1. MnFePtNi (P4mm, No. 99): DFT-PBEsol (remark: not the ground state) net spin moment 1.90 μ_B/atom
2. α-strontium aluminate, -1.5% (010) biaxial strain: revM11 theoretical direct band gap 11.67 eV, median of the optical transition energies 19.40 eV; vs experiment: unstrained SrAl2O4 (P21): optical gap = 6.5 eV (onset of fundamental absorption in VUV spectra)
3. C₂₂H₂₄S₄ (P-1, No. 2): TASK harmonic average of the effective mass of holes over crystal directions 2.261 m0
4. CH3I (P21/c): rVV10 (remark: doubtful) CBM effective mass 1.73 m0